Compound; Space group; Method; V/N [Å³ per atom]; measured
ScO; Pmmn, No. 59; DFT-r2SCAN; 14.4; -
Cd3Te2S; P3m1, No. 156; r2SCAN+rVV10; 31.2; -
beta′-MoO3; -; DFT-r2SCAN; 13.4; volume = 13.34 Å³/atom (diffraction)
La8Sn4O3; P4mm, No. 99; DFT-r2SCAN; 28.4; -
anorpiment (As2S3); -; r2SCAN+D4; 25.0; volume = 24.42 Å³/atom (diffraction)
Rb3Ag2GaS4; P2_1/c, No. 14; r2SCAN+rVV10; 29.5; -
Se8S; P2/c, No. 13; r2SCAN+rVV10; 27.7; -
Li2Cu2ScTe4; P-3m1, No. 164; optB86b-vdW; 23.0; -
InP8N14; Imm2; DFT-HSE06; 12.9; -
Y5As4Se; I4/m, No. 87; DFT-r2SCAN; 24.5; -
SnAs; R-3m, No. 166; DFT-HSE06; 30.4; -
Tl2In2Ga2Te9; P-4, No. 81; r2SCAN+rVV10; 32.6; -
KBa11Ru4H24O3F; Pm, No. 6; DFT-r2SCAN; 14.6; -
NbWC2; P-6m2; DFT-r2SCAN; 11.0; -
PbHf3O8; Immm, No. 71; DFT-HSE06; 12.9; -
Ag3AsSe4; I-42m, No. 121; DFT-r2SCAN; 26.1; -
ordered Rb0.5Na0.5AlTe2; C2/c, No. 15; r2SCAN+rVV10; 34.8; -
AlTi3B6O16; Cm; r2SCAN+U; 8.0; -
HoPdGa; Pnma, No. 62; DFT-r2SCAN; 19.2; -
Ca4(O2)F6; Cmmm, No. 65; r2SCAN+rVV10; 13.3; -
AcScO3; R-3c; r2SCANh; 13.8; -
Cs2LiCu5Se6; Pmn2_1, No. 31; DFT-r2SCAN; 23.2; -
BeAl2TiO6; Pnma, No. 62; r2SCAN+U; 8.8; -
ScMoC2; R-3m, No. 166; DFT-r2SCAN; 11.1; -
Tc3N; P-6m2, No. 187; DFT-r2SCAN; 11.9; -
CuSbTeSe; P21/m; DFT-HSE06; 26.8; -
SrPo4Te3; P3_121, No. 152; r2SCAN+rVV10; 36.9; -
FePd2; I4/mmm, No. 139; DFT-r2SCAN; 14.2; -
ZnAlSiN3; Cm, No. 8; DFT-r2SCAN; 10.3; -
Ni15Zn4As; P4/mmm, No. 123; DFT-r2SCAN; 11.1; -
Ba2Te7O16; C2, No. 5; DFT-HSE06; 20.7; -
Na3GaP2; Ibam, No. 72; r2SCAN+rVV10; 22.2; -